Simulation summary

* B2 NiTi (space group Pm-3m): PBE density of states within about 0.2 eV of the Fermi level 1.407 states/eV per atom, mean Fermi velocity 3.359 10⁵ m/s
* cubic germanium monotelluride: PBEsol volume 25.7 Å³ per atom; vs measured: volume 27.27 Å³/atom (diffraction)
* SnSiGe$_{2}$ (space group R3m, No. 160): LDA volume 23.8 Å³ per atom
* La3Si2N3O4 (space group Immm): MACE-MPA-0 (machine-learned potential) volume 12.1 Å³ per atom
* Ti$_{2}$Ta$_{3}$Nb$_{3}$C$_{4}$ (space group P3m1, No. 156): r2SCAN volume 13.7 Å³ per atom
* Pb2SSe, sheet, +0.75% biaxial strain in its plane: PBE0@PBE (remark: doubtful) electron affinity 2.65 eV
* NbTe2, sheet: PBE mean distance to the nearest neighbour 2.817 Å, height between the outermost atoms 3.687 Å, lattice constant a 3.690 Å, mean distance from the Nb site to its 6 nearest neighbours 2.817 Å
* Hf$_{5}$S$_{7}$Se$_{3}$ (space group P3m1, No. 156): PBE+D3(BJ) (remark: doubtful: the gap is so narrow that the bands may be crossed or inverted) calculated smallest direct gap 0.961 eV
* CrTiHfN$_{3}$ (space group P3m1, No. 156), +1.2% uniaxial strain along [0001]: PBEsol lattice constant a 3.055 Å, lattice constant c 7.235 Å, density 9.097 g/cm³, mean distance to the nearest neighbour 2.112 Å, shortest distance from Cr to its first shell of neighbours 2.052 Å, longest distance from Cr to its first shell of neighbours 2.104 Å
* CaTi2S4 (space group Imma): PET-OMat-S (machine-learned potential) formation energy -1.40 eV per atom
* Sr$_{2}$ZrTiO$_{6}$ (space group Pmm2, No. 25): LAK (remark: doubtful) hole mass (harmonic mean over directions) 1.455 m_e
* elemental silver, at 2.5 GPa: LDA calculated band gap 0.00 eV; vs measured: Ag (Fm-3m) at ambient pressure: band gap 0 eV (a metal, no gap)
* VHI (space group P6$_{3}$/mmc, No. 194): MACE-MPA-0 (machine-learned potential) formation energy 0.14 eV per atom
* CaHfO2S (space group P4/mmm): r2SCAN (remark: doubtful) hole mass (harmonic mean over directions) 1.651 m_e
* AlGa$_{3}$O$_{6}$ (space group Cm, No. 8), +2% biaxial strain in the (010) plane, other dimensions held: TPSS hole mass (harmonic mean over directions) 3.594 m_e
* mercury(II) bromide (space group P4$_{2}$/nmc, No. 137): rev-vdW-DF2 (remark: without LO-TO splitting) highest zone-center phonon 161 cm⁻¹
* SnTiSe$_{3}$Te (space group P2$_{1}$/m, No. 11): r2SCAN+rVV10 (remark: doubtful: it includes the strain energy of another functional's geometry) formation energy -0.73 eV per atom
* YFO (space group Pm$\bar{3}$m, No. 221): PBE density of states within about 0.2 eV of the Fermi level 0.506 states/eV per atom, spin polarisation near the Fermi level -68.03 %, largest spin moment on one atom 2.361 μB
* InAlPSb (space group Pmm2, No. 25), on the lattice of InGaPSb: PET-MAD-S 1.6 (machine-learned potential) shear modulus (Hill average) 28.02 GPa, Young's modulus (Hill average) 72.50 GPa, Poisson's ratio (Hill average) 0.294, longitudinal speed of sound in a polycrystal 4.613 km/s, transverse speed of sound in a polycrystal 2.493 km/s, elastic Debye temperature 275.7 K
* Sc$_{5}$Al$_{2}$N$_{7}$ (space group R$\bar{3}$m, No. 166), +1% uniaxial strain along [0001]: PET-MAD-S 1.6 (machine-learned potential) energy relative to the unstrained cell 1.398 meV/atom, uniaxial stress, positive in tension 4.399 GPa
* Sr$_{2}$HfMnO$_{6}$ (space group P4/mmm, No. 123), -2.4% biaxial strain in the (001) plane: PBEsol (remark: not the ground state) largest spin moment on one atom 2.628 μB, energy relative to the unstrained cell 19.74 meV/atom, mean in-plane stress, positive in tension -10.94 GPa
* GeSi5C6 (space group P3m1): PBE0@PBE calculated band gap 3.28 eV
* TiNbSi2 (space group Cmmm): LAK density of states within about 0.2 eV of the Fermi level 0.438 states/eV per atom
* Zn$_{2}$SSe (space group P$\bar{4}$m2, No. 115): PBE (remark: without LO-TO splitting) highest zone-center phonon 270 cm⁻¹
* hafnium zirconate (space group P$\bar{4}$m2, No. 115): r2SCAN (remark: doubtful: it includes the strain energy of another functional's geometry) formation energy -3.75 eV per atom
* RhPd2Ni (space group Pmm2): LDA density of states within about 0.2 eV of the Fermi level 1.920 states/eV per atom, mean Fermi velocity 2.088 10⁵ m/s, spin polarisation near the Fermi level -8.04 %, largest spin moment on one atom 0.456 μB
* Pt$_{2}$Co$_{2}$GeSi$_{3}$ (space group Pm, No. 6): LAK density of states within about 0.2 eV of the Fermi level 0.157 states/eV per atom
* tetragonal KTi2CP (space group P4mm): r2SCAN volume 22.1 Å³ per atom
* ScMn$_{2}$ (space group P6$_{3}$/mmc, No. 194): PBE (remark: doubtful: it includes the strain energy of another functional's geometry) formation energy -0.10 eV per atom
* SrYIr$_{4}$C$_{4}$ (space group F222, No. 22): PBEsol density of states within about 0.2 eV of the Fermi level 0.437 states/eV per atom
* Ir$_{2}$RhCoAl$_{4}$ (space group P4/mmm, No. 123): PBE formation energy -0.87 eV per atom
* InGaSeTe (space group R3m, No. 160), +3% biaxial strain in the (0001) plane: LDA volume 29.1 Å³ per atom